Computed values

When BeI2 (phase not stated) is measured, the formation enthalpy is -189 kJ/mol (298 K).
Task: estimate the HSE06, corrected for spin-orbit coupling result for BeI2 (I41/acd) (remark: it relaxed far from the starting structure).
Answer: formation energy -0.7 eV/atom

When PbCO3 (Pnma) is measured, the formation enthalpy is -699.1 kJ/mol (orthorhombic, 298 K).
Q: What does MACE-MPA-0 (a learned potential that was trained on PBE), at its own relaxed structure and not DFT's give for cerussite (PbCO3) (Pnma, #62)?
A: The formation energy is -1.3 eV/atom.

Task: estimate the vdW-DF2 result for In6S7 (P2_1/m, #11).
Answer: formation energy -0.6 eV/atom

In the lab, KNbO3 (orthorhombic perovskite, Amm2) shows a formation enthalpy of -2.769 eV/atom (powder, 298 K, oxide melt solution calorimetry with thermochemical cycle).
Q: What does r2SCAN0 give for cubic perovskite KNbO3?
A: The formation energy is -2.8 eV/atom.

Q: What does r2SCAN-L give for B20 RuGe (P213)?
A: The formation energy is -0.2 eV/atom.

Q: What does GGA-PBEsol give for Nb5Ge3 (I4/mcm, #140)?
A: The formation energy is -0.5 eV/atom.

Measurements on CuF2 (P21/c) find a formation enthalpy of -540 kJ/mol (298 K).
Q: What does PBE0 give for monoclinic CuF2 (P2_1/c, #14)?
A: The formation energy is -1.9 eV/atom.

Experiment gives MgCr2O4 (Fd-3m) a formation enthalpy of -1784 kJ/mol (298.15 K, assessed experimental thermochemistry).
Task: estimate the BLYP result for MgCr2O4 (Cmcm).
Answer: formation energy -2.3 eV/atom

In the lab, YbSe (Fm-3m) shows a formation enthalpy of -443.9 kJ/mol (298 K, mean of second and third law, EuSe thermal functions used, Knudsen weight loss).
Q: What does r²SCAN give for rock-salt YbSe?
A: The formation energy is -2.3 eV/atom.

Task: estimate the LDA result for Cr2GaC (P6_3/mmc, #194).
Answer: formation energy -0.2 eV/atom

Experimentally, GeP (C2/m) has a formation enthalpy of -21 kJ/mol (298.15 K).
Task: estimate the r2SCAN+rVV10 result for monoclinic GeP.
Answer: formation energy 0.0 eV/atom

Experimentally, CaI2 (P-3m1) has a formation enthalpy of -533 kJ/mol (298 K).
Q: What does GGA-PBE give for CaI2 (P-3m1)?
A: The formation energy is -1.6 eV/atom.